Calculated properties

Crystal & Space group & Case & Method & Remark & Result & lab value \\
\hline
LaRh$_2$GeP & I4mm, #107 & - & HSE06 hybrid DFT & - & formation energy -1.21 eV atom⁻¹ & - \\
Ti$_2$Pt$_2$NiCuAl$_2$ & P$\bar{4}$m2, #115 & at 5 GPa & r2SCAN meta-GGA & - & calculated bandgap 0.00 eV & - \\
Sc$_2$S$_2$O$_6$ClF & Pm, #6 & on the lattice of Sc2Se2O6ClF & DFT (PBEsol) & without LO-TO splitting & highest phonon wavenumber at q = 0 (without LO–TO splitting) 1000 cm^-1 & - \\
TlAlPAs & R3m & on the lattice of InAlPAs & HSE06 hybrid DFT & - & calculated bandgap 0.88 eV & - \\
NiCu$_2$ & P$\bar{3}$m1, #164 & +2.25% uniaxial strain along [11-20], other dimensions held & WC & - & DOS within ~0.2 eV of E$_F$ 0.613 states/eV per atom; mean carrier speed at the Fermi energy 4.642 10⁵ m/s & - \\
FePtNi & I4mm & - & HSE06 hybrid DFT & doubtful: it relaxed to a cell whose proportions differ from the given one's by over 8% & lowest optical phonon frequency at Γ (imaginary shown as negative) 145.7 cm^-1 & - \\
2H-WSe2 & P63/mmc & - & GFN1-xTB (tight binding) & - & atomic volume 18.9 Å³ per atom & volume = 20.15 Å³/atom (diffraction) \\
W2SSe3 & P-1 & - & r2SCAN+rVV10 & without LO-TO splitting & highest phonon wavenumber at q = 0 (without LO–TO splitting) 419 cm^-1 & - \\
B1 TaC & - & +3% uniaxial strain along [111], other dimensions held & DFT-LDA & - & DOS within ~0.2 eV of E$_F$ 0.316 states/eV per atom; mean carrier speed at the Fermi energy 9.345 10⁵ m/s; E$_{strain}$ 17.01 meV atom⁻¹; uniaxial stress (tension positive) 16.76 GPa & - \\
ScAs$_3$Te$_6$ & R3m, #160 & - & DFT-LDA & - & C$_{13}$ 27.59 GPa; C$_{33}$ 52.03 GPa; C$_{44}$ 29.47 GPa; Poisson's ratio ν$_H$ in the Hill approximation 0.241 & - \\
TiCrC2 & R3m & on the lattice of TiMoC2 & SevenNet-0 (machine-learned potential) & - & lowest optical phonon frequency at Γ (imaginary shown as negative) 112.6 cm^-1 & - \\
RuSe$_2$ & C2/m, #12 & - & optB86b-vdW & - & calculated bandgap 0.15 eV & RuSe2 (Pa-3): band gap = 0.9 eV \\
Be$_4$IrIn & F$\bar{4}$3m, #216 & - & r2SCAN meta-GGA & - & formation energy -0.28 eV atom⁻¹ & - \\
InAl$_2$PAs$_2$ & P3m1, #156 & - & SCAN & doubtful: it includes the strain energy of another functional's geometry & formation energy -0.52 eV atom⁻¹ & - \\
ZrHf$_2$Ru$_3$ & P4/mmm, #123 & - & PET-MAD-S 1.6 (machine-learned potential) & - & bulk modulus B$_0$ 139 GPa & - \\
NaRhTe$_2$ & R$\bar{3}$m, #166 & - & HSE06 hybrid DFT & - & lowest optical phonon frequency at Γ (imaginary shown as negative) 86.78 cm^-1 & - \\